Simulation summary

formula; symmetry; case; functional; result; lab value
In4Al3Sb4As3; Imm2; -; HSE06 hybrid DFT; "calculated minimum direct band gap 0.804 eV; directionally averaged hole effective mass (harmonic mean) 0.138 m_0"; -
Ca3Zn3Cd; Imm2; -; r2SCAN meta-GGA; average volume per atom 25 Å3/atom; -
C28H12F4N4O2S2; P-1; at 3 GPa; HSE06+D3(BJ); calculated minimum direct band gap 0.802 eV; -
Fe14CoCd; Cmmm; +1.2% biaxial strain in the (001) plane; r2SCAN meta-GGA; average volume per atom 12 Å3/atom; -
C6N12O16; P2_1/c; at 1 GPa; HSE06+D3; "lattice parameter a 9.403 angstrom; lattice constant b 9.380 angstrom; c-axis lattice parameter 8.856 angstrom; ρ_calc 2.150 g/cm^3; avg. NN distance r_NN 1.248 angstrom; shortest N nearest-neighbour distance 1.200 angstrom"; C6N12O16 (P21/c): a = 9.667, b = 9.63, c = 9.056 Å (single crystal, 298 K, single-crystal X-ray diffraction, on the paper's own axes)
RhAg3Pd2; P4/mmm; -; DFT (PBEsol); net spin moment 0.1 Bohr magnetons per atom; -
Co2IrNi3Ga2; P-4m2; +0.75% biaxial strain in the (001) plane; r2SCAN meta-GGA; net spin moment 0.6 Bohr magnetons per atom; -
CdHg3S4; Pc; -; DFT (PBEsol); formation energy per atom -0.3 eV/atom; -
H2CoO2; P-3m1; -; HSE06 hybrid DFT; net spin moment 0.6 Bohr magnetons per atom; -
H4NiO2F2; C2/m; -; BEEF-vdW; net spin moment 0.2 Bohr magnetons per atom; -
BaCa2Hg4; Immm; -; HSE06 hybrid DFT; average volume per atom 31 Å3/atom; -
InB3N2P2; Pmm2; -; AK13; "reflectivity at 589 nm 28.18 %; index of refraction at 589 nm 2.748; 589 nm extinction coefficient 1.121; index of refraction at 193 nm 2.395; 193 nm extinction coefficient 0.677"; -